DFT results

Ta2NbAsO10 (Amm2) was studied in PBE0, where its computed VBM–CBM gap equals 5.45 eV. V2O5 (I4/mmm) was studied in PBEsol, where its unit-cell parameter a equals 4.934 Å, its c equals 8.749 Å, its ρ equals 2.836 g/cc and its average distance from each atom to its closest neighbor equals 1.776 Å. As measured, V2O5 (rhombic, Pmmn) has a density of 3.357 g/cm³ (291 K). HfSiO4 (P-4m2) was studied in HSE06@PBE, where its computed direct gap Eg,dir equals 4.095 eV. Within RPBE, a 2D sheet of SnSeTe (using the MoSeTe cell parameters) is found to have a computed VBM–CBM gap of 0.00 eV. Within PBE, MnCo4Ni3 (P-4m2) (under uniaxial strain of +2% in the [001] direction) is found to have a net magnetization of 1.42 μB/atom. orthorhombic ZnGeN2 (Pna21) (+4.5% biaxial strain in the (001) plane, other dimensions held) was studied in MACE-MPA-0 (machine-learned potential), where its strain-induced change in total energy equals 56.49 meV atom⁻¹ and its average of the two in-plane principal stresses (tension taken as positive) equals 14.96 GPa. Sr3Nb2SnO9 (P4/mmm) was studied in MACE-MPA-0 (machine-learned potential), where its atomic volume equals 13.8 Å^3/atom. tausonite (SrTiO3) was studied in r2SCAN, where its Poisson's ratio (Voigt–Reuss–Hill average) equals 0.226, its speed of sound (longitudinal, polycrystalline) equals 8.257 km/s, its transverse elastic wave velocity in the polycrystal equals 4.916 km/s and its Debye temperature ΘD from the average sound velocity equals 707.8 K. Experiment gives it a Poisson's ratio of 0.23, a longitudinal speed of sound of 8.03 km/s (perovskite structure, polycrystal), a transverse speed of sound of 4.778 km/s (perovskite, 298 K, Hill average of single-crystal elastic constants, ultrasonic pulse) and a Debye temperature of 433 K (oxygen-deficient, n-type). Within GFN1-xTB (tight binding), InAuAl2P4 (Pmm2) is found to have an atomic volume of 22.6 Å^3/atom. Within PBEsol, hexagonal GdCu5 (under uniaxial strain of +2% in the [11-20] direction) is found to have an electronic density of states near the Fermi level (within about 0.2 eV) of 0.610 states/eV per atom, a spin polarization near the Fermi level of 3.79 %, a largest on-site spin moment of 6.824 Bohr magnetons, a strain-induced change in total energy of 1.748 meV atom⁻¹ and a uniaxial tensile stress (negative in compression) of 2.250 GPa. GaAlNP (P3m1) was studied in LDA, where its formation enthalpy equals -0.66 eV atom⁻¹. GaAl3O6 (R-3) (under uniaxial strain of -1% in the [11-20] direction) was studied in PBE, where its computed direct gap Eg,dir equals 4.645 eV. Experiment gives GaAl3O6 (alloy, R-3c) a band gap of 7.88 eV (film, XPS energy-loss onset).